Calculated properties

Q: What does vdW-DF2 give for a Lu substitutional on La in LaTi2Rh2 [I4/mmm, No. 139] (1 in every 5 substituted) (remark: doubtful: it includes the strain energy of another functional's geometry)?
A: The energy of substitution is 0.3 eV.

Q: What does r2SCAN+SOC give for a 2D sheet of TaMo2S6?
A: The electron work function is 6.0 eV.

Q: What does r2SCAN+D3(BJ) give for Pt substituting for Cu (next to 7 Cu, 4 Ga and 1 Ge) in Cu4GaGe [Imma] (12.5% Pt) (remark: doubtful: the cells may differ in a second way, such as a distortion that only some of them made, so their differences needn't come from the stated change)?
A: The density of states within about 0.4 eV of the Fermi energy is 0.241 states/eV per atom.

Q: What does HSE06 give for an O substitutional on F (5-fold site) in Fr2CuF5 [P4/mmm, No. 123] (10% O doping) (remark: doubtful: the cells may differ in a second way, such as a distortion that only some of them made, so their differences needn't come from the stated change)?
A: The net magnetic moment of the simulation cell (spin only) is 3 Bohr magnetons and the maximum local spin moment is 1.196 Bohr magnetons.

Q: What does r2SCAN give for a Zn substitutional on Ga in TaRuRhGa [I-4m2, No. 119] (1 in every 8 substituted)?
A: The density of states within about 0.4 eV of the Fermi energy is 0.305 states/eV per atom.

Task: estimate the DD-r2SCANH result for copper metasilicate [Pmma, No. 51] (remark: not the ground state; doubtful).
Answer: theoretical widest gap in the density of states around EF 5.450 eV
Experimentally, CuSiO3 (dehydrated dioptase, R-3) has a band gap of 3.52 eV (powder, 300 K, UV-VIS reflectance).

Task: estimate the PBEsol result for La2AsSb(11-20) surface [P63/mmc, No. 194] (8.8 Å thin film).
Answer: surface energy σ 0.9 J m⁻²

Task: estimate the r2SCAN result for a neutral missing C atom in ZrNbAlC [P-6m2, No. 187] (cell size N_atoms = 32).
Answer: density of states within about 0.4 eV of the Fermi energy 0.461 states/eV per atom